At the r2SCAN+D3(BJ) level, hexagonal WReS₂Te₂ (space group P6̄m2) shows a density of electronic states g(E) within roughly 0.2 eV on either side of the Fermi level of 0.274 states/eV per atom.
At the PBEsol level, hexagonal CrMnNi₂As₂ (space group P6̄2m) (under biaxial strain of +1.5% in the (0001) plane) shows a (0001) out-of-plane strain of -1.566 %.
At the PBE+D3 level, a two-dimensional crystal of ordered Mg₀.₅Cd₀.₅Br₂ shows an electron affinity χ of 3.45 eV.
At the AM05 level, orthorhombic TaSnO₄ (space group Cmmm) (at 3 gigapascals) shows a density of electronic states g(E) within roughly 0.2 eV on either side of the Fermi level of 0.282 states/eV per atom.
At the PBEsol level, orthorhombic Ba₃ZrSn₂O₉ (space group Cmmm) shows a calculated bandgap of 1.78 eV.
According to PBE, monoclinic GeSi₂N₄ (space group Pm) (under biaxial strain of -1.2% in the (100) plane) has a calculated bandgap of 3.67 eV.
According to GW (G0W0@PBE), NaBiS2 (space group R-3m) has a calculated bandgap of 2.15 eV. In experiments on NaBiS2 (alloy, Fm-3m), the band gap is 1.4 eV (nanostructure, optical absorption).
At the PET-OMat-S (machine-learned potential) level, δ′-niobium mononitride (space group P6₃/mmc) (under biaxial strain of +3% in the (0001) plane) shows a softest optical mode frequency at q = 0 (negative if unstable) of 152.3 cm^-1.
At the RPBE level, orthorhombic W₂IrNi (space group Pmmm) shows a density of electronic states g(E) within roughly 0.2 eV on either side of the Fermi level of 0.724 states/eV per atom and an average band velocity magnitude at EF of 3.789 10⁵ m/s.
At the rigid-ion Morse (force field) level, cubic perovskite barium tin oxide (at 6 gigapascals) shows an average volume per atom of 13.5 Å^3/atom. As measured, BaSnO3 (Pm-3m) at ambient pressure has a volume of 13.87 Å³/atom (diffraction).
At the PBE level, Lu2ScCd9 (space group P-3m1) shows an average volume per atom of 23.1 Å^3/atom.
At the PBEsol level, a two-dimensional crystal of SnSb₂Te₄ (+1% equibiaxial in-plane strain) shows a valence band maximum below the vacuum level of 4.95 eV.